{"compound": "Sc2Cu3Zn8Al6", "space_group": "#166", "method": "r²SCAN", "electrical resistivity at 300 K [micro-ohm cm]": 18.4}
{"compound": "Cu3TaTe4", "space_group": "P-43m", "method": "HSE", "calculated min. direct gap [eV]": 2.25}
{"compound": "bismuth selenide (Bi2Se3)", "space_group": "#166", "method": "lattice dynamics at Γ (perturbation theory in HSE06+D3, with r²SCAN's k-mesh correction)", "frequency of the softest optical mode at the Brillouin-zone center [1/cm]": 44, "highest Γ-point phonon frequency without LO–TO splitting [1/cm]": 192, "lab value": "highest zone-centre phonon 178.2 cm⁻¹ (rhombohedral tetradymite, single crystal, 10 K, Raman scattering)"}
{"compound": "Pt13As2S24", "space_group": "C2/m", "system": "temperature: 300", "method": "r²SCAN", "κ_L (avg., isotopically pure, 300 K, r2SCAN-BTE) [W/(m·K)]": 43.65, "Γ_4ph/Γ_total of heat-carrying phonons at room temperature (r2SCAN, BTE) [%]": 6.4, "mean free path above which phonons carry half of the heat at room temperature (Boltzmann transport, r²SCAN) [nm]": 168.0}
{"compound": "NbVO5", "space_group": "#14", "method": "r²SCAN+U", "ε_∞": 4.82, "frequency of the softest optical mode at the Brillouin-zone center [1/cm]": 42, "maximum zone-center phonon frequency with LO-TO splitting [1/cm]": 1044, "lowest polar phonon frequency [1/cm]": 42, "static birefringence": 3.62}
{"compound": "Re4Al7Ge", "space_group": "P4mm", "method": "r²SCAN, from the Fermi surface", "direction-averaged plasma frequency [eV]": 3.06}
{"compound": "NaNi2O4", "space_group": "#74", "method": "r²SCAN+U", "net spin moment [μ_B/atom]": 0.14}
{"compound": "Be2Ge3O8", "space_group": "C2/m", "method": "HSE", "calculated min. direct gap [eV]": 4.08}
{"compound": "calcium pyroniobate (Ca2Nb2O7)", "space_group": "#9", "method": "DD-r²SCANH with spin-orbit coupling", "calculated band gap E_g [eV]": 3.66, "lab value": "Ca2Nb2O7 (phase not stated): band gap 4.3 eV (powder)"}
{"compound": "Mg3VS4", "space_group": "#166", "method": "Boltzmann equation in r²SCAN+rVV10", "remark": "without scattering by spins", "highest-to-lowest directional ratio of lattice thermal conductivity κ_l at room temperature obtained by solving the BTE with r2SCAN force constants": 1.20, "lowest principal lattice thermal conductivity at room temperature from the phonon Boltzmann equation with r2SCAN force constants [W/(m·K)]": 9.07, "isotropically averaged lattice contribution to the thermal conductivity at room temperature (vdW-corrected r2SCAN) [W/(m·K)]": 10.3}
{"compound": "beryllium arsenide (Be3As2)", "space_group": "#122", "system": "temperature: 300, bands: hse06, carriers: electrons, doping: 19", "method": "perturbation theory (r²SCAN)", "electronic relative permittivity ε_el provided to AMSET": 9.9}
{"compound": "Ca2MgMoH6", "space_group": "#225", "method": "r²SCAN", "mass density [g/cm^3]": 3.25, "energy relative to the most stable decomposition products [meV/atom]": 103, "cohesive energy [eV/atom]": 2.93}
{"compound": "Li2MgSiTe4", "space_group": "#82", "method": "HSE", "calculated min. direct gap [eV]": 2.65}
{"compound": "SrTeO3", "space_group": "C2/c", "method": "HSE", "average volume per atom [Å3/atom]": 19.0, "lab value": "SrTeO3 (C2): volume 17.89 Å³/atom (295 K, diffraction)"}
{"compound": "La2Ti4O11", "space_group": "#4", "method": "r²SCAN", "net spin moment [μ_B/atom]": 0.00}
{"compound": "CaTm5MgS8", "space_group": "#71", "method": "GGA-PBEsol", "E_f [eV/atom]": -2.01}